At the r2SCAN level, Li2MgS2 (space group #31) shows a ΔHf of -1.55 eV per atom.
At the r2SCAN level, LiAlTe2 (space group #33) shows a V/N of 30.3 Å³/atom.
According to r²SCANh, LaCuOSe (space group #129) has a calculated smallest direct band-gap energy Eg,dir of 2.60 eV, a ρ_calc of 6.80 g cm⁻³ and a signed distance to the hull of all other phases (positive above) of -64 meV atom⁻¹. As measured, it has a band gap of 2.8 eV (ZrCuSiAs type).
At the HISS level, LiBaAsP6 (space group #11) shows a calculated Eg (HISS) of 2.43 eV and a calculated Eg^dir − Eg (HISS) of 0.04 eV.
According to PBE, LiCo2SnO6 (space group #12) has a ΔHf of -1.27 eV per atom.
At the r2SCAN level, ScNi4Al (space group P4/mmm) shows a V/N of 12.2 Å³/atom.
According to r2SCAN, LiInSn2 (space group #138) has a calculated band gap Eg of 0.00 eV.
At the r2SCAN level, BaSnS2 (space group P21/c) shows a calculated smallest direct band-gap energy Eg,dir of 2.20 eV. Experimentally, it has a band gap of 2.4 eV (monoclinic).
At the PBEsol level, Ca2Ru3Rh3B4 (space group #191) shows a ΔHf of -0.46 eV per atom.
According to r2SCAN, CaP2N4 (space group I-4) has a ρ_calc of 3.12 g cm⁻³ and a cohesion energy of 5.00 eV per atom.
According to r2SCAN, Li5Ca3MnN6 (space group #157) has a ρ_calc of 2.79 g cm⁻³, a signed distance to the hull of all other phases (positive above) of 27 meV atom⁻¹ and a cohesion energy of 3.83 eV per atom.
According to r²SCAN+U, FeTi2MoO7 (space group #2) has a ΔHf of -2.58 eV per atom.
According to r2SCAN, PrCo9Si2 (space group #141) has a ΔHf of -0.18 eV per atom.
At the PBEsol+DMFT at 600 K level, Ba4CoO5 (space group #129) (double counting: following, kelvin: 600) shows a minimum of the magnetic-ion character at the VBM and at the CBM (DMFT, 0 if gapless or if the gap is set by a wide band) of 3 %.
According to HSE06, ThTiSiO6 (space group #8) has a calculated band gap Eg of 4.78 eV.
At the r2SCAN level, ThHfN3 (space group #64) shows a V/N of 15.5 Å³/atom.
According to r2SCAN, Ba2CuUO6 (space group #87) has a net magnetic moment μ of 0.00 μB per atom.
At the r²SCAN+rVV10 level, Na2CaSb2 (space group #127) shows a ρ_calc of 3.55 g cm⁻³ and a cohesion energy of 2.63 eV per atom.
At the r2SCAN level, V5Al2B4 (space group #71) shows a ΔHf of -0.68 eV per atom.
At the HSE06 level, KTaSe3 (space group Pna21) shows a calculated band gap Eg of 0.20 eV.
According to PBE, rock-salt ScP has a bulk modulus B0 of 98 GPa.
At the r²SCAN+rVV10 level, Tl3PaTe4 (space group #217) shows a ρ_calc of 7.94 g cm⁻³, a signed distance to the hull of all other phases (positive above) of 204 meV atom⁻¹ and a cohesion energy of 3.41 eV per atom.
According to r2SCAN, NiAl2 (space group #62) has a V/N of 13.1 Å³/atom.
According to HSE06, CuMgVO4 (space group Cmcm) has a calculated band gap Eg of 2.64 eV.
At the r²SCAN+rVV10 level, Rb2AgTaSe4 (space group #70) shows a V/N of 31.7 Å³/atom.
According to r²SCAN+U, HoCrWO6 (space group #33) (remark: 4f moments left out) has a site magnetic moment (max.) of 2.38 μB, a saturation magnetization of 0.00 T and an E(lowest non-FM order) − E(FM) of -3 meV per magnetic atom. As measured, it has an ordered moment of 8.7 μB (polar orthorhombic, ordered Cr/W, for Ho, 2 K, neutron powder diffraction).
According to r2SCAN, Li3Sc3Nb2C4 (space group #164) has a ΔHf of -0.52 eV per atom.
At the HSE06 level, TlTaO4 (space group #30) shows a calculated band gap Eg of 3.30 eV.
According to HSE06, KAl(SO4)2 (space group P-3m1) has a calculated smallest direct band-gap energy Eg,dir of 7.85 eV.
According to r²SCAN+U, KPdCrF6 (space group #163) has a calculated smallest direct band-gap energy Eg,dir of 2.27 eV.
At the r²SCAN+U level, Mn5O6 (space group C2/m) shows a ρ_calc of 4.91 g cm⁻³ and a signed distance to the hull of all other phases (positive above) of 40 meV atom⁻¹.
At the r²SCAN+D4 level, (CNCl)(CO2)2 (space group #156) shows a V/N of 16.5 Å³/atom.